Sr2AuSbO6 (C2/m) was studied in HSEsol, where its calculated band gap equals 3.45 eV.

Ni3V2 (No. 63) was studied in PET-OMat-S (machine-learned potential), where its compression modulus equals 192 GPa.

Co2PtSc (No. 123) was studied in MN12-SX, where its calculated band gap equals 0.00 eV.

In the lab, Ga2SeTe2 (defect zincblende, periodic 2D vacancy structures, F-43m) shows a bulk modulus of 45 GPa (powder, 300 K, high-pressure X-ray diffraction in diamond anvil cell). Within DFT (PBEsol), Ga2SeTe2 (No. 44) is found to have a compression modulus of 27 GPa.

Within HISS, Ba3CaTi4O10 (I4/mmm) is found to have a DOS within ~0.4 eV of EF of 0.129 states/eV per atom and a largest local spin magnetic moment μ_spin of 0.201 Bohr magnetons.

Within DFT (PBEsol), NaLaCa2Se4 (No. 65) is found to have an atomic volume of 26.5 A^3/atom.

Ti2LaKO6 (No. 38) was studied in TPSS, where its atomic volume equals 12.1 A^3/atom.

NiPSiO (Pmc21) (on the lattice of MnPSiO) was studied in DFT (PBEsol), where its ⟨dNN⟩ equals 1.910 Å and its mean distance between the nickel site and the 5 closest atoms equals 2.424 Å.

L12 HfPt3 (Pm-3m) was studied in DFT (PBEsol), where its mass density equals 20.12 g/cm^3, its ⟨dNN⟩ equals 2.814 Å, its length of lattice vector a equals 3.980 Å and its mean distance between the hafnium site and the 12 closest atoms equals 2.814 Å.

Within HSE06+D3, SiSe2 (P-3m1) (+2.25% biaxial strain in the (0001) plane, other dimensions held) is found to have a ⟨dNN⟩ of 2.471 Å, a minimum first-shell coordination distance d_min of Se of 2.471 Å and a distance from Se to its farthest first-shell neighbor of 2.471 Å.

Ag2CdGeTe4 (I-42m) (-4.5% uniaxial strain along [100], other dimensions held) was studied in PET-OMAD-S (machine-learned potential), where its strain energy Es equals 11.71 meV per atom and its σ_uniaxial (tensile > 0) equals -2.706 GPa.

Within GFN1-xTB (tight binding), B4P3Bi (No. 121) is found to have a modulus of rigidity (Hill average) of 113.1 GPa, a VRH-averaged elastic modulus E of 268.2 GPa, an elastic stiffness constant C11 of 260.2 GPa, an elastic stiffness constant C12 of 81.98 GPa, an elastic stiffness constant C13 of 84.78 GPa and an elastic stiffness constant C33 of 258.9 GPa.

Zn3BeN2O (P4/mmm) was studied in PBEsol+U, where its atomic volume equals 9.6 A^3/atom.

LaYScAlO6 (R3) (-1.5% uniaxial strain along [11-20]) was studied in r2SCAN meta-GGA, where its strain energy Es equals 2.102 meV per atom and its σ_uniaxial (tensile > 0) equals -3.452 GPa.

Within rev-vdW-DF2, NbS2 (Fmm2) is found to have a DOS within ~0.2 eV of EF of 0.920 states/eV per atom and a ⟨vF⟩ of 2.313 10⁵ m/s.

Within PET-OMAD-S+D3(BJ) (machine-learned potential), C6H7NO3 (No. 11) is found to have a lowest ω_opt(Γ) (< 0 if imaginary) of 39.31 cm-1.

ZnCuAs (No. 186) (-4.5% biaxial (11-20) strain at constant perpendicular cell length) was studied in DFT (PBEsol), where its DOS within ~0.2 eV of EF equals 0.079 states/eV per atom, its strain energy Es equals 43.61 meV per atom and its ⟨σ∥⟩ (tension positive) equals -9.333 GPa.

Within r2SCAN+D3(BJ)-ATM, Au4Pd3Hf2 (No. 12) (uniaxial [010] strain of +0.8%) is found to have a DOS within ~0.2 eV of EF of 0.306 states/eV per atom.

BaMgO2 (P4/mmm) was studied in r2SCAN meta-GGA, where its enthalpy of formation equals -2.19 eV/atom.

Within WC, Li3MoO3Cl3 (R3) is found to have a conduction-band effective mass of 3.38 m0.

PbH3Br (Cmc21) was studied in rVV10, where its atomic volume equals 18.9 A^3/atom.

Al4Ni2PtIr (No. 166) was studied in r2SCAN meta-GGA, where its DOS within ~0.2 eV of EF equals 0.391 states/eV per atom, its modulus of rigidity (Hill average) equals 60.92 GPa, its VRH-averaged elastic modulus E equals 165.8 GPa, its elastic stiffness constant C11 equals 324.3 GPa, its elastic stiffness constant C12 equals 153.1 GPa and its elastic stiffness constant C13 equals 121.4 GPa.

Within r2SCAN meta-GGA, Cu2SiSe2S (Cmc21) is found to have a directionally averaged hole effective mass (harmonic mean) of 0.676 m0.

ThCr2Si2-type Pd2BaAs2 (No. 139) (under 4.5 GPa) was studied in OFR2, where its atomic volume equals 19.8 A^3/atom.

GaIn4As3P2 (No. 44) was studied in r2SCAN meta-GGA, where its atomic volume equals 21.3 A^3/atom.

NiPt4Ag3 (P3m1) was studied in r2SCAN meta-GGA (remark: doubtful), where its magnetic moment equals 0.22 μB per atom.

Within HISS, U3O8 (No. 65) (+2.25% biaxial (010) strain at constant perpendicular cell length) is found to have a magnetic moment of 0.18 μB per atom.

Within PET-OMat-S (machine-learned potential), Nb4Ru5Al (P4/mmm) is found to have a compression modulus of 219 GPa.

Li2MgSiS4 (No. 5) was studied in DFT (PBEsol), where its photon energy at which the absorption coefficient reaches 10 μm⁻¹ equals 4.134 eV, its reflectivity R(λ = 589 nm) equals 15.73 %, its refractive index at 589 nm equals 2.314, its optical constant k at λ = 589 nm equals 0.000, its refractive index at 193 nm equals 2.418 and its optical constant k at λ = 193 nm equals 1.456.

Within PBEsol+SOC, Ag2AlGaSe4 (I-4) is found to have a directionally averaged hole effective mass (harmonic mean) of 0.289 m0.

AgCu2BiSe4 (I-42m) was studied in DFT-LDA, where its DOS within ~0.2 eV of EF equals 0.562 states/eV per atom.

Experiment gives unstrained CuYO2 (P63/mmc) a = 3.522, c = 11.42 Å (powder). 2H-CuYO2 (No. 194) (under biaxial strain of +1.2% in the (10-10) plane) was studied in r2SCAN meta-GGA, where its lattice constant c equals 11.50 Å, its mass density equals 4.923 g/cm^3, its ⟨dNN⟩ equals 1.943 Å, its minimum first-shell coordination distance d_min of Cu equals 1.831 Å, its distance from Cu to its farthest first-shell neighbor equals 1.831 Å and its (10-10) out-of-plane strain equals -1.015 %.